Computed values

Compound & Symmetry & Theory & Remark & ω$_{max}$(Γ) [cm⁻¹] & experiment \\
\hline
CdIn$_{3}$AsTe$_{4}$ & P1 & r2SCAN+rVV10 & without LO-TO splitting & 218 & - \\
SrScO(BO$_{3}$) & Pnma & DFT (r2SCAN) & without LO-TO splitting & 1376 & - \\
AgGaGeO$_{4}$ & R3c & DFT (r2SCAN) & without LO-TO splitting & 922 & - \\
AgGa$_{5}$S$_{8}$ & P$\bar{4}$ & hybrid DFT (HSE06) & without LO-TO splitting & 404 & - \\
cubic barium zirconium oxide & - & B3LYP & without LO-TO splitting & 480 & highest zone-centre phonon = 516 cm⁻¹ (cubic perovskite, single crystal, infrared reflectivity with Kramers-Kronig analysis) \\
BaAu$_{2}$SiSe$_{4}$ & C222$_{1}$ & r2SCAN+rVV10 & without LO-TO splitting & 415 & - \\
SrGa$_{4}$O$_{7}$ & C2/c & r2SCANh & without LO-TO splitting & 844 & - \\
chalcopyrite zinc germanium diphosphide & I$\bar{4}$2d & r2SCANh & without LO-TO splitting & 402 & highest zone-centre phonon = 399 cm⁻¹ (optical phonon spectroscopy) \\
WO$_{2}$F & C2/c & r2SCAN+U & without LO-TO splitting & 934 & - \\
Ca2Mo3O8 & P-1 & r2SCAN+U & without LO-TO splitting & 663 & - \\
Ag2TeF6 & P42/mnm & r2SCAN0 & without LO-TO splitting & 529 & - \\
Ti$_{2}$VO$_{5}$ & C2/c & r2SCAN+U & without LO-TO splitting & 722 & - \\
C-type GaP3O9 & Cc & DFT (r2SCAN) & without LO-TO splitting & 1340 & - \\
Gd$_{2}$ZnTiO$_{6}$ & P2$_{1}$/c & DFT (r2SCAN) & without LO-TO splitting & 689 & - \\
RbKSbF$_{5}$ & Cmcm & hybrid DFT (HSE06) & without LO-TO splitting & 540 & - \\
alpha-silver gallate & - & r2SCANh & without LO-TO splitting & 685 & highest zone-centre phonon = 674 cm⁻¹ (3-layer polytype, powder, Raman) \\
thorium nitride bromide & P4/nmm & DFT (r2SCAN) & without LO-TO splitting & 581 & - \\
neodymium oxyselenide & P$\bar{3}$m1 & DFT (r2SCAN) & without LO-TO splitting & 426 & - \\
Si$_{7}$C & P$\bar{4}$3m & hybrid DFT (HSE06) & without LO-TO splitting & 622 & - \\
geikielite (magnesium titanium trioxide) & R$\bar{3}$ & r2SCANh & without LO-TO splitting & 729 & highest zone-centre phonon = 714 cm⁻¹ (powder, 293 K, Raman spectroscopy) \\
Sr$_{4}$As$_{2}$O & I4/mmm & DFT (r2SCAN) & without LO-TO splitting & 357 & - \\
rubidium stannate & Cmcm & HSEsol & without LO-TO splitting & 708 & - \\
scandium chromite & Pnma & r2SCAN+U & without LO-TO splitting & 714 & - \\
strontium lutetium oxide & Pnma & DFT (r2SCAN) & without LO-TO splitting & 621 & - \\
magnesium monosulfide & F$\bar{4}$3m & HSEsol & without LO-TO splitting & 339 & MgS (Fm-3m): highest zone-centre phonon = 240 cm⁻¹ (infrared spectroscopy) \\
platinum disulphide & P$\bar{3}$m1 & HSE06+D3 & without LO-TO splitting & 360 & PtS2 (P-3m1): highest zone-centre phonon = 343 cm⁻¹ (film, Raman) \\
X2-scandium monosilicate & - & r2SCANh & without LO-TO splitting & 1030 & - \\
MgFeGaO$_{4}$ & Imma & DFT (r2SCAN) & without LO-TO splitting & 677 & - \\
Cu2ZnSiS4 & Pmn21 & DFT (r2SCAN) & without LO-TO splitting & 516 & - \\
PZT 25/75 & I4mm & r2SCANh & without LO-TO splitting & 850 & - \\
La3SbO3 & C2/m & r2SCANh & without LO-TO splitting & 474 & - \\
ZnGa$_{4}$As$_{4}$S & R3m & DFT (r2SCAN) & without LO-TO splitting & 344 & - \\